At the PET-OMAD-S (machine-learned potential) level, rock-salt TiC [Fm-3m] shows a volume of 9.9 Å³ per atom. As measured, it has a volume of 10.13 Å³/atom (diffraction).